{"formula": "AuI", "sg": "P4_2/ncm", "xc": "revPBE", "remark": "it relaxed far from the starting structure", "ΔHf [eV per atom]": -0.2, "experiment": "formation enthalpy 0 eV/atom (powder, 298.15 K, evaluated thermochemical table)"}
{"formula": "L12 Pd3Sn", "sg": "Pm-3m", "xc": "r²SCAN+rVV10", "ΔHf [eV per atom]": -0.5}
{"formula": "delta-AlO(OH)", "sg": "Pmn2_1", "xc": "vdW-DF-cx", "ΔHf [eV per atom]": -2.4, "experiment": "Al2O3(H2O) (amorphous): formation enthalpy -2009 kJ/mol (298.15 K)"}
{"formula": "triclinic TlSbS2", "xc": "r²SCAN0", "ΔHf [eV per atom]": -0.4}
{"formula": "CsSnI3", "sg": "Pnma", "xc": "SCAN", "remark": "it relaxed far from the starting structure", "ΔHf [eV per atom]": -1.0}
{"formula": "Tl4PbTe3", "sg": "I4/mcm", "xc": "r²SCAN+rVV10", "ΔHf [eV per atom]": -0.4}
{"formula": "SmBiW2O9", "sg": "Pnma", "xc": "vdW-DF3-opt2", "ΔHf [eV per atom]": -2.5}
{"formula": "witherite (BaCO3)", "sg": "Pnma", "xc": "SCAN", "ΔHf [eV per atom]": -2.5, "experiment": "formation enthalpy -1216.3 kJ/mol (witherite, 298 K)"}
{"formula": "CsYTe3O8", "sg": "R-3", "xc": "LAK", "ΔHf [eV per atom]": -1.9}
{"formula": "Heusler Co2FeGe", "sg": "Fm-3m", "xc": "revTPSS", "ΔHf [eV per atom]": -0.3, "experiment": "formation enthalpy -0.1202 eV/atom (powder, 298 K, high-temperature direct synthesis calorimetry)"}
{"formula": "B1 KF", "xc": "DFT (PBEsol)", "ΔHf [eV per atom]": -2.7, "experiment": "formation enthalpy -568.61 kJ/mol (B1, 298 K)"}
{"formula": "Ir2S3", "sg": "Pbcn", "xc": "optB88-vdW", "ΔHf [eV per atom]": -0.4, "experiment": "formation enthalpy -58.4 kcal/mol (298 K)"}
{"formula": "Sn4As3", "sg": "R-3m", "xc": "B3LYP", "ΔHf [eV per atom]": 0.1}
{"formula": "EuIrGe3", "sg": "I4mm", "xc": "LAK", "ΔHf [eV per atom]": -0.5}
{"formula": "cubic TlI", "xc": "AM05", "ΔHf [eV per atom]": -0.6, "experiment": "TlI (Cmcm): formation enthalpy -123.8 kJ/mol (298 K)"}
{"formula": "Pb4V2O4(Se2O5)(SeO3)4", "sg": "Fdd2", "xc": "optB88-vdW", "ΔHf [eV per atom]": -1.4}